Calculated properties

a learned potential, Reuss's bound at 300 K, on a structure that the potential relaxed and DFT didn't predicts that silicon dioxide (SiO₂) [P3₁21] has a Reuss-averaged bulk modulus BR at 300 K (ML potential) of 40.4 GPa. In the lab, SiO2 (P42/mnm) shows a bulk modulus of 300 GPa (polycrystal, ultrasonic velocities and Archimedes density).

a learned potential, Reuss's bound at 300 K, on a structure that the potential relaxed and DFT didn't predicts that Y₂GeS [I4₁/amd] has a Reuss-averaged bulk modulus BR at 300 K (ML potential) of 78.8 GPa.

a learned potential, Reuss's bound at 300 K, on a structure that the potential relaxed and DFT didn't predicts that Al₂Si₂O₇ [C2/c] has a Reuss-averaged bulk modulus BR at 300 K (ML potential) of 138.7 GPa.

a learned potential, Reuss's bound at 300 K, on a structure that the potential relaxed and DFT didn't predicts that LaScO3 [Pnma] has a Reuss-averaged bulk modulus BR at 300 K (ML potential) of 166.6 GPa.

a learned potential, Reuss's bound at 300 K, on a structure that the potential relaxed and DFT didn't gives niobium monoxide (NbO) [Pm-3m] a Reuss-averaged bulk modulus BR at 300 K (ML potential) of 261.0 GPa.